DFT results

| Formula | Space group | Case | Theory | Remark | Result | experiment |
|---|---|---|---|---|---|---|
| ordered Ba₀.₁₂₅Ca₀.₈₇₅F₂ | #225 | - | r2SCAN | - | magnetic moment 0.0 μ_B/atom | - |
| intermetallic Y₃Cu₄Sn₄ | #71 | - | r²SCAN+rVV10, with faces that a learned potential relaxed and DFT didn't | - | formation energy of a 5 nm nanoparticle from MLIP-relaxed slabs (no DFT relaxation) -0.381 eV atom⁻¹ | - |
| SiSe | #12 | - | r²SCAN+rVV10 | - | K0 25 GPa | - |
| Sr₂ZnS₃ (strontium zinc sulfide) | #62 | point defect Cu_{Zn} | the study of a defect in HSE06 (with r²SCAN's lattice and size correction) | - | donor level below the CBM (HSE06) 3.31 eV; acceptor transition level of the defect above the valence band maximum (HSE06) 0.95 eV; deepest defect energy level above the VBM or below the CBM, whichever is closer (DFT-HSE06) 0.95 eV | - |
| Co4Ni3 | P63/m | - | r2SCAN | - | highest magnetic moment on any atom 1.96 μB; saturation magnetization 1.49 T; absolute spin polarisation at the Fermi level 62 %; FM stabilisation energy against the most favourable competing order 119 meV per magnetic atom | - |
| ScHf₃N (scandium hafnium nitride) | #31 | dilute Ca solute | r2SCAN | - | dilute heat of solution of Ca 1.64 eV; enthalpy of dissolution per Ca atom at saturation 1.64 eV; relaxation volume of the Ca solute 6.6 Å³ | - |
| Na₂Mo₃Te₃O₁₆ | #5 | - | r2SCAN | - | average volume per atom 14 Å^3/atom | volume 14.07 Å³/atom (293 K, diffraction) |
| GeSeS | I212121 | - | HSE06 | - | calculated smallest valence-to-conduction band separation at the same k-point 2.91 eV; calculated band gap with SOC 2.67 eV | - |
| Co₂Mn₃O₈ (cobalt manganese oxide) | #31 | - | r²SCAN (on a learned potential's structures, which DFT didn't relax again where its forces were small, with any size correction from that potential's own relaxations) | - | interstitial Cu migration barrier along the lowest-energy path 0.478 eV | - |
| intermetallic NbZn₂Al | #123 | - | r2SCAN | - | rigidity modulus 93 GPa; Young's modulus E 227 GPa | - |
| rutile TiO₂ | - | - | r2SCAN | - | ρ_calc 4.25 g cm⁻³; cohesive energy per atom 6.77 eV atom⁻¹ | density 4.28 g/cm³ (rutile), cohesive energy 6.5805 eV per atom (rutile, 0 K) |
| CuCd₂GaSe₄ (copper cadmium gallium selenide) | #121 | - | r²SCAN+rVV10 | - | E_f -0.6 eV atom⁻¹ | - |
| Hf4Al3C6 | P63/mmc | - | r2SCAN | - | E_f -0.8 eV atom⁻¹ | - |
| ilmenite-type CaSnO₃ | - | - | r²SCAN+U, scaled to measurement | - | Mn²⁺ emission energy (r2SCAN+U) 2.23 eV | - |
| B2 LaAg | - | - | r²SCAN with the RPA's correction | - | average vacancy-set energy with RPA correction 1.37 eV | - |
| In3GaP4 | I-42m | - | the study of doping limits (r²SCAN+rVV10, against HSE06's band edges) | - | p-type Fermi-level pinning energy above the valence-band maximum -0.41 eV; n-type dopability limit below the conduction-band minimum (CBM) -0.55 eV; lesser of the p-type doping limit above EV and the n-type doping limit below EC -0.55 eV | - |
| Cu₅V₂O₁₀ (copper vanadium oxide) | #2 | - | r²SCAN+U+rVV10 | the magnetic order is undecided | highest magnetic moment on any atom 0.70 μB; saturation magnetization 0.00 T; FM stabilisation energy against the most favourable competing order -20 meV per magnetic atom | - |
| cubic SrTiO₃ | - | without spin polarization | r2SCAN | - | average volume per atom 12 Å^3/atom | SrTiO3 (Pm-3m): volume 11.91 Å³/atom (diffraction) |
| LaPd₂As₂ (lanthanum palladium arsenide) | #139 | - | r2SCAN | - | average volume per atom 20 Å^3/atom | - |
| CoSn(PO₄)₂ | #11 | - | r²SCAN+U | - | average volume per atom 12 Å^3/atom | - |
| Na₄CoO₃ (sodium cobalt oxide) | #9 | - | r²SCAN+U | - | E_f -1.4 eV atom⁻¹ | - |
| intermetallic YTaPt₆ | #123 | point defect Hᵢ | r2SCAN | - | M_tot(host cell + one H atom) − M_tot(host cell) 0.00 μB | - |
| NbBO₄ | #141 | - | r²SCAN+rVV10 | - | rigidity modulus 160 GPa; Young's modulus E 405 GPa | - |
| Cu₁₅Mg₈Ge₈TaTe₃₂ | #82 | - | r²SCAN+rVV10 | - | average volume per atom 28 Å^3/atom | - |
| ordered Mg₀.₅Cd₀.₅SnP₂ | #82 | - | r²SCAN+rVV10 | - | magnetic moment 0.0 μ_B/atom | - |
| black P | Cmce | - | r²SCAN+rVV10 | - | magnetic moment 0.0 μ_B/atom | - |
| CuGeAsSe | #31 | - | r2SCAN | - | E_f -0.2 eV atom⁻¹ | - |
| Sr₃SiO₅ | #130 | - | a search for hops corrected in HSE06 (with a learned potential, which alone relaxed some or all structures) | - | Em (Cu_i, lowest-barrier path, HSE06) 0.487 eV | - |
| intermetallic Y₂Cu₂Zn | #71 | (001) facet | r2SCAN | - | work function Φ 2.5 eV | - |
| CdAl₄As₄S | #160 | - | derived from a search for surface states (r²SCAN) | - | surface-to-bulk band gap ratio (semilocal DFT) 76 % | - |
| CrGeO4 | I41md | - | r²SCAN+U | - | highest magnetic moment on any atom 1.84 μB; saturation magnetization 0.41 T; absolute spin polarisation at the Fermi level 100 %; FM stabilisation energy against the most favourable competing order 30 meV per magnetic atom | - |
| intermetallic Zr₅CuIn₃ | #189 | - | r2SCAN | - | average volume per atom 21 Å^3/atom | - |